First-principles data

- tetragonal AlCo₂Mn in P4₂/mmc: r2SCAN net magnetic moment μ 1.1 μ_B/atom [measured: AlCo2Mn (Fm-3m): saturation moment per atom = 1.002 μB (polycrystal, 4.2 K, magnetisation at 70 kOe)]
- cubic In₃MnSr in Pm3̄m, uniaxial [001] strain of +1%: r²SCAN+rVV10 net magnetic moment μ 0.0 μ_B/atom
- tetragonal Ni₁₂Pt₃Fe in P4/mmm: PBEsol net magnetic moment μ 0.7 μ_B/atom
- monoclinic Mn₄P₃ in C2/m, at 3 GPa: r2SCAN net magnetic moment μ 1.4 μ_B/atom
- FePtPdNi in Pmm2, -2.4% biaxial strain in the (100) plane: PBEsol net magnetic moment μ 1.2 μ_B/atom
- beta-USi₂ in P6/mmm: MS-B86bl net magnetic moment μ 0.6 μ_B/atom
- orthorhombic Pd₅V in Cmmm: PBEsol net magnetic moment μ 0.1 μ_B/atom
- rhombohedral Zr₂VS₃Se₃ in R3: r²SCAN+rVV10 net magnetic moment μ 0.1 μ_B/atom
- HfFe4Pd in F-43m: LAK net magnetic moment μ 1.6 μ_B/atom
- rhombohedral HgCo₂RhSc₄ in R3̄m, +2.4% equibiaxial strain in (0001): HSE12 net magnetic moment μ 0.3 μ_B/atom
- TiNiCo2 in P4/mmm, at 7.5 GPa: WC net magnetic moment μ 0.3 μ_B/atom
- Ni2CoAgIn2 in Amm2: BEEF-vdW net magnetic moment μ 0.4 μ_B/atom
- trigonal AgOsTaO₆ in P312, +2% equibiaxial strain in (0001): PBEsol net magnetic moment μ 0.2 μ_B/atom
- monoclinic Sn₂Au₃Co₃ in Pm, uniaxial [010] strain of -2%: PBEsol net magnetic moment μ 0.0 μ_B/atom
- hexagonal Co₅Ca in P6/mmm: BEEF-vdW net magnetic moment μ 1.3 μ_B/atom
- tetragonal Ir₈Fe in I4/mmm, +3% equibiaxial strain in (001): r²SCAN+rVV10 net magnetic moment μ 0.2 μ_B/atom
- tetragonal TaRuPb₂O₆ in P4/mmm: HSEsol net magnetic moment μ 0.1 μ_B/atom
- cubic AlCuAgMn in F4̄3m: PBEsol+SOC net magnetic moment μ 0.9 μ_B/atom
- monoclinic Mn₄CaBaSb₄ in Pm, using the BaCaMn₄Bi₄ cell parameters: HSE06 net magnetic moment μ 1.7 μ_B/atom
- orthorhombic Ni₅Pt₇ in Pmm2, +2% equibiaxial strain in (010): rev-vdW-DF2 net magnetic moment μ 0.4 μ_B/atom
- trigonal V₂HfSSe₅ in P3m1: HSE12 net magnetic moment μ 0.2 μ_B/atom
- tetragonal Ni₂FeV in P4/mmm, +1% equibiaxial strain in (001): LDA (VWN) (remark: doubtful) net magnetic moment μ 0.2 μ_B/atom
- cubic perovskite NiAgF₃: mBJ net magnetic moment μ 0.0 μ_B/atom
- monoclinic Fe₆Mn in C2/m: r2SCAN (remark: not the ground state) net magnetic moment μ 2.5 μ_B/atom
- orthorhombic WTi₃O₈ in Immm: mBEEF net magnetic moment μ 0.2 μ_B/atom
- cubic CuSbF₆ in Fm3̄m: HSE06 net magnetic moment μ 0.0 μ_B/atom
- tetragonal Pd₃CoHf₈ in P4/mmm: r2SCAN net magnetic moment μ 0.0 μ_B/atom
- Na2FeGeS4 in C2, spins up-up-down: SOGGA net magnetic moment μ 0.2 μ_B/atom
- hexagonal Cu₃Cr₂Ge in P6₃/mmc: PBEsol (remark: not the ground state) net magnetic moment μ 1.2 μ_B/atom
- orthorhombic MnSeO₄ in Cmcm, -0.75% equibiaxial strain in (001): revTPSS net magnetic moment μ 0.8 μ_B/atom
- CuGa4MnSe8 in R3m: PBEsol net magnetic moment μ 0.3 μ_B/atom
- cubic GaPdRhNi in F4̄3m: WC net magnetic moment μ 0.2 μ_B/atom